Computed values

CoGe₂ (Fm3̄m)
functional: PET-OMat-S (machine-learned potential)
cell volume per atom: 15.1 A^3/atom

B₄PAs₂Sb (R3m), +1% equibiaxial strain in (112̄0)
functional: GFN1-xTB (tight binding)
cell volume per atom: 13.8 A^3/atom

InAlP₂ (P3m1), at 4 gigapascals
functional: mBEEF
cell volume per atom: 21.9 A^3/atom

Pb6CdSTe6 (R3m), -1.5% biaxial strain in the (0001) plane
functional: PBEsol
cell volume per atom: 30.8 A^3/atom

SnO (Pca21)
functional: LDA
cell volume per atom: 17.4 A^3/atom
experiment: SnO (P4/nmm): volume 18.13 Å³/atom (296 K, diffraction)

WMoSn (I4/mmm)
functional: r²SCAN
cell volume per atom: 18.7 A^3/atom

MnCo₂Al (Fm3̄m)
functional: TM
cell volume per atom: 11.2 A^3/atom

CsRbTeSe (P3m1)
functional: r²SCAN
cell volume per atom: 46.7 A^3/atom

MgCdPbZnSe₄ (I4̄), +2% uniaxial deformation along [110]
functional: vdW-DF2
cell volume per atom: 31.8 A^3/atom

LiNbO3-type LiTaO₃, +3% equibiaxial strain in (0001)
functional: vdW-DF-cx
cell volume per atom: 11.1 A^3/atom
experiment: unstrained LiTaO3 (R3c): volume 10.56 Å³/atom (diffraction)

HfZr₂O (Cmmm)
functional: r²SCAN
cell volume per atom: 17.5 A^3/atom

TiNbRu₃Ag (Amm2)
functional: optB88-vdW
cell volume per atom: 15.4 A^3/atom